[MGGAC] Bi2SbTe (R-3m), (11-20) surface, 9.2 Å film: workfunction = 4.36 eV
[MGGAC] NbRu5Al4 (P4/mmm): calculated VBM–CBM gap = 0.00 eV
[r2SCAN-L] NbWNi2Ge2 (Pmn21): electronic DOS in a window of about ±0.4 eV centered on the Fermi energy = 0.504 states/eV per atom
[r2SCAN+D3(BJ)] CdZn2S3 (R3m), Sb_Zn defect (site 1 of 2), 1 out of 8: substitutional energy = 3.84 eV
[r2SCAN] Mg3Pd2AuGa3 (P-62m), Mg_Pd[0] defect, 27-atom supercell, elemental reference states: defect formation enthalpy ΔH_f = 1.62 eV
[BEEF-vdW] Cu2Al3 (P-3m1), Ca_Cu defect, 1 out of 12 (remark: doubtful: it includes the strain energy of another functional's geometry): substitutional energy = 0.85 eV
[DD-r2SCANH] GaAl3N4 (I-42m), Va_Al[0] defect (site 1 of 2), 40-atom supercell: calculated largest E_g near the Fermi energy = 2.232 eV, calculated E_LUMO − E_HOMO = 2.088 eV, net μ_spin per cell = 3 μB, largest atomic spin magnetic moment = 0.499 μB; vs experiment: GaAl3N4 (alloy, P63mc): band gap = 5.2 eV (film, doped, 295 K, photoluminescence)
[PBEsol] FeCo6Ga3 (P21/m), (0 1 0) slab, t_film = 4.0 Å: electronic DOS in a window of about ±0.2 eV centered on the Fermi energy = 1.093 states/eV per atom, degree of spin polarisation around E_F = -52.06 %, largest atomic spin magnetic moment = 2.747 μB
[r2SCAN+SOC] PtCu3 (P63/mmc), Ga_Pt defect, 25% Ga substitution: electronic DOS in a window of about ±0.4 eV centered on the Fermi energy = 0.345 states/eV per atom
[r2SCAN] Rh5InAl4 (P4/mmm), Zn_Al defect (site 1 of 2), 1 out of 16: electronic DOS in a window of about ±0.4 eV centered on the Fermi energy = 0.242 states/eV per atom
[HSE06] Fe2CoPtB2 (Fmm2), Va_B[0] defect, 36-atom supercell: electronic DOS in a window of about ±0.4 eV centered on the Fermi energy = 0.265 states/eV per atom, degree of spin polarisation around E_F = -34.63 %, net μ_spin per cell = 43.76 μB, largest atomic spin magnetic moment = 3.068 μB
[rVV10] Ag2BrCl3 (Pm), 2D sheet, thickness 1 layer: cleaving energy = 0.36 J/m2
[r2SCAN] CdGePAs (Cc), (0 1 0) slab, t_film = 12.4 Å: EA = 4.41 eV
[r2SCAN+D3(BJ)] KCaBrI2 (P21/m), (0 1 0) slab, t_film = 9.2 Å: calculated VBM–CBM gap = 4.47 eV
[PBEsol] Co11Pb5 (Pm-3m): electronic DOS in a window of about ±0.4 eV centered on the Fermi energy = 1.278 states/eV per atom, degree of spin polarisation around E_F = -62.80 %, largest atomic spin magnetic moment = 1.669 μB, MAE per atom (> 0 for easy axis) = 0.000 meV atom⁻¹, magnetocrystalline anisotropy energy per unit volume (positive values favor an easy axis) = 0.000 MJ/m³, orbital moment of the most magnetic element = 0.103 μB
[HSE06] BaIr2Sn2 (P4/nmm), (1 0 0) slab, t_film = 4.5 Å: electronic DOS in a window of about ±0.2 eV centered on the Fermi energy = 0.387 states/eV per atom
[r2SCAN+rVV10] Au3Cu2 (I4/mmm) (remark: doubtful): electronic DOS in a window of about ±0.4 eV centered on the Fermi energy = 0.252 states/eV per atom
[HSE03] Mg2Cd3Te5 (C2), (100) surface, 15.3 Å film: EA = 4.06 eV
[WC] BeCN2 (I-4m2), (1 0 0) slab, t_film = 5.9 Å: ionization potential = 6.08 eV
[PBEsol] CuBiS2 (R-3m), (11-20) slab, t_film = 8.3 Å: EA = 3.63 eV
[optB88-vdW] SnSi5C6 (R3) (remark: doubtful: it includes the strain energy of another functional's geometry): formation enthalpy = -0.07 eV per atom
[LDA] Pd5S2 (P-1), Mn substituting for Pd (10-fold site), 1 in 20: degree of spin polarisation around E_F = 1.96 %, net μ_spin per cell = 4.082 μB, largest atomic spin magnetic moment = 3.734 μB
[SevenNet-0 (machine-learned potential)] HfTi5In6 (Immm), Va_In[0] defect (next to 1 Hf, 4 In and 7 Ti), 36-atom supercell, elemental reference states: defect formation enthalpy ΔH_f = 1.87 eV
[LAK] Rb3TaS2Se2 (Fmm2): electron effective mass m* = 1.06 m_e
[BEEF-vdW] TiCoGe (Pnma), (1 0 0) slab, t_film = 12.3 Å: electronic DOS in a window of about ±0.2 eV centered on the Fermi energy = 0.702 states/eV per atom
[SevenNet-l3i5 (machine-learned potential)] WNi2Cu (P4/mmm): lowest optical phonon frequency at Γ (imaginary shown as negative) = 99.83 cm^-1
[HSE06] SrAg4Ge2 (Cmmm), (100) surface, 6.6 Å film: workfunction = 3.87 eV
[HSE12] IrB3 (P63/mmc): electronic DOS in a window of about ±0.4 eV centered on the Fermi energy = 0.286 states/eV per atom
[LDA] InGaSSe (C2/m), Ge_Ga defect, 1 out of 6 (remark: doubtful: it includes the strain energy of another functional's geometry): substitutional energy = 1.21 eV
[HSE06] Y3CuGeSe7 (P63), Si_Ge defect, 1 out of 4: lattice parameter a = 10.29 Å, lattice parameter c = 6.078 Å, mean dopant–neighbour distance over the 4 closest atoms = 2.277 Å, ΔV_atom/V_atom = -0.382 %
[r2SCANh] TeSe2 (C2): calculated largest E_g near the Fermi energy = 1.228 eV, calculated E_LUMO − E_HOMO = 1.228 eV
[OFR2] Mo2W3Al (Cm): calculated VBM–CBM gap = 0.00 eV